DFT results

Calculations on MgAl₃NOF₁₂ (P1) with DFT-HSE06 yield a computed band gap of 4.0 eV.

Calculations on Ba₂SnSbO₆ (P4/mmm) (no spin) with DFT-r2SCAN yield a computed band gap of 0.0 eV.

Calculations on tantalum monosulfide (P-6m2) with vdW-DF3-opt2 yield a density of 11.56 g/cm³, an energy above competing phases of 181 meV/atom and a states at Fermi level of 0.62 per eV per atom. In experiments on TaS (phase not stated), the density is 9.2 g/cm³.

With DFT-r2SCAN, we obtain for Li18ZnNi3Mn4(CO3)8F18 (P3) a density of 3.47 g/cm³, an energy above competing phases of 36 meV/atom and a cohesive energy of 4.96 eV/atom.

With r2SCAN with the gap of HSE06, with independent particles, we obtain for Sc₃HfRh₄SbTe₃ (P-42m) (gap: HSE06, wavelength: 375, period: 100, width: 30, height: 150) a film's refractive index n at 375 nm of 3.75 and a film's extinction coefficient k at 375 nm of 2.26.

With r2SCAN, from the optical spectrum, we obtain for Li5SiSb4 (C2/m) a plasma energy of the free electrons of 4.23 eV.

Calculations on the (201) facet of KAl₂GeAs (P2/m) with r2SCAN+rVV10 yield a surface energy of 0.6 J/m2.

Calculations on NaMg₄V₃O₁₂ (I-42d) with DFT-r2SCAN yield a volume of 11 Å³/atom. As measured, it has a volume of 11.45 Å³/atom (diffraction).